{"compound": "δ-AuSn", "system": "-4.5% (112̄0) biaxial strain", "experiment": "unstrained AuSn (B8_1, P63/mmc): band gap = 0 eV (a metal, no gap)", "method": "PBEsol", "calculated energy band gap [eV]": 0.00}
{"compound": "orthorhombic platinum silicide", "experiment": "volume = 14.79 Å³/atom (diffraction)", "method": "PET-OMAD-S (machine-learned potential)", "mean atomic volume [Å^3/atom]": 14.9}
{"compound": "NiAgSn2Al2", "space_group": "P-6m2", "method": "PET-OMat-S (machine-learned potential)", "ΔHf [eV atom⁻¹]": 0.08}
{"compound": "monoclinic Nb₂TiVO₈", "space_group": "Cm", "system": "-2.4% (001) biaxial strain", "method": "r²SCAN", "magnetization M [μB/atom]": 0.17}
{"compound": "YNbO4", "space_group": "P21", "system": "-0.8% biaxial strain in the (100) plane", "experiment": "unstrained YNbO4 (C2/c): volume = 12.36 Å³/atom (diffraction)", "method": "MACE-MPA-0 (machine-learned potential)", "mean atomic volume [Å^3/atom]": 12.4}
{"compound": "face-centered cubic rhodium metal", "experiment": "a = 3.805 Å (fcc), density = 12.4 g/cm³ (fcc, 293 K)", "method": "PBEsol", "lattice constant a [angstrom]": 3.783, "calculated density [g/cm³]": 12.62, "average nearest-neighbor distance ⟨dNN⟩ [angstrom]": 2.675, "minimum distance from Rh to its nearest neighbors [angstrom]": 2.675, "maximum first-shell Rh–neighbour separation r_max [angstrom]": 2.675}
{"compound": "cubic Ni₂CuAg", "space_group": "F4̄3m", "method": "r²SCAN", "mean atomic volume [Å^3/atom]": 12.5}
{"compound": "hexagonal ZrN (zirconium mononitride)", "space_group": "P6̄m2", "system": "at the lattice parameters of NbN", "experiment": "unstrained ZrN (phase not stated): band gap = 0 eV (metallic, no gap)", "method": "optB88-vdW", "calculated energy band gap [eV]": 0.00}
{"compound": "PtHg2", "space_group": "P4/mmm", "system": "+3% uniaxial strain along [110]", "method": "MS2", "DOS near EF (about ±0.2 eV) [states/eV per atom]": 0.323, "strain energy Es [meV per atom]": 2.119, "uniaxial stress σ (positive in tension) [GPa]": 0.939}
{"compound": "SrCd2As2", "space_group": "P-3m1", "system": "+1.2% biaxial strain in the (0001) plane", "method": "PBEsol", "strain energy Es [meV per atom]": 2.329, "average in-plane stress (tensile positive) [GPa]": 1.369}
{"compound": "orthorhombic ordered Mg₀.₆Cd₀.₄O", "space_group": "Immm", "system": "+1% (001) biaxial strain", "method": "PBEsol", "lattice constant a [angstrom]": 3.119, "b [angstrom]": 4.481, "c-axis length [angstrom]": 15.75, "calculated density [g/cm³]": 5.700, "average nearest-neighbor distance ⟨dNN⟩ [angstrom]": 2.150, "minimum distance from Cd to its nearest neighbors [angstrom]": 2.248}
{"compound": "Nb", "space_group": "Im-3m", "system": "+0.75% biaxial strain in the (001) plane", "experiment": "unstrained Nb (Im-3m): volume = 18.07 Å³/atom (diffraction)", "method": "PET-OMAD-S (machine-learned potential)", "mean atomic volume [Å^3/atom]": 17.6}
{"compound": "L12 Pt3Ga", "space_group": "Pm-3m", "experiment": "a = 3.892 Å (γ', AuCu3 type)", "method": "PBEsol", "calculated density [g/cm³]": 18.49, "average nearest-neighbor distance ⟨dNN⟩ [angstrom]": 2.750, "lattice constant a [angstrom]": 3.889, "avg. NN distance at the Ga site (12 neighbors) [angstrom]": 2.750}
{"compound": "Na2MgGeO4", "space_group": "C2/m", "system": "-1.5% biaxial strain in the (001) plane", "method": "PET-OMAD-S (machine-learned potential)", "strain energy Es [meV per atom]": 3.784, "average in-plane stress (tensile positive) [GPa]": -4.047}
{"compound": "hexagonal CuInO₂ (copper indium oxide)", "space_group": "P6̄m2", "system": "at the lattice parameters of CuScO₂", "method": "PBEsol", "magnetization M [μB/atom]": 0.00}
{"compound": "trigonal SrBa₂F₆", "space_group": "P3̄m1", "method": "PBE", "lowest optical phonon frequency at Γ (imaginary shown as negative) [1/cm]": 60.17}
{"compound": "D03 triiron silicide", "experiment": "saturation moment per atom = 1.27 μB (D0_3, 6.5 K, bulk, prepared at 800 C)", "method": "vdW-DF2", "magnetization M [μB/atom]": 1.25}
{"compound": "rhombohedral BTO", "space_group": "R3m", "system": "+4.5% equibiaxial strain in (0001), other strain components zero", "method": "PBEsol", "strain energy Es [meV per atom]": 44.61, "average in-plane stress (tensile positive) [GPa]": 11.10}
{"compound": "tetragonal Ca₂TaTiO₆", "space_group": "P4/mmm", "system": "2.5 GPa", "method": "LDA", "mean atomic volume [Å^3/atom]": 11.6}
{"compound": "orthorhombic PtNiSi₂", "space_group": "Pmc2₁", "system": "5 GPa", "method": "PBEsol", "DOS near EF (about ±0.2 eV) [states/eV per atom]": 0.222}
{"compound": "hexagonal AlB₃P₄", "space_group": "P6̄m2", "method": "PBE+D3(BJ)", "remark": "doubtful", "c-axis length [angstrom]": 13.79}
{"compound": "monoclinic Pd₂TeSeS₂", "space_group": "Pc", "system": "under uniaxial strain of +1.2% in the [001] direction", "method": "r²SCAN", "remark": "doubtful", "c-axis length [angstrom]": 8.415}
{"compound": "tetragonal ordered Ge₀.₂Si₀.₈C", "space_group": "I4̄", "system": "under uniaxial strain of -1% in the [110] direction", "method": "PET-MAD-S 1.6+D3(BJ) (machine-learned potential)", "strain energy Es [meV per atom]": 1.174, "uniaxial stress σ (positive in tension) [GPa]": -3.607}
{"compound": "cubic Pd₃Li", "space_group": "Pm3̄m", "system": "at the lattice parameters of Pd₃Sn", "method": "PET-OMAD-S (machine-learned potential)", "Voigt–Reuss–Hill shear modulus [GPa]": 32.55, "Young's modulus (Voigt–Reuss–Hill average) [GPa]": 83.73, "stiffness matrix element C11 [GPa]": 89.71, "stiffness matrix element C12 [GPa]": 53.10, "stiffness matrix element C44 [GPa]": 47.83, "Hill-averaged Poisson ratio": 0.286}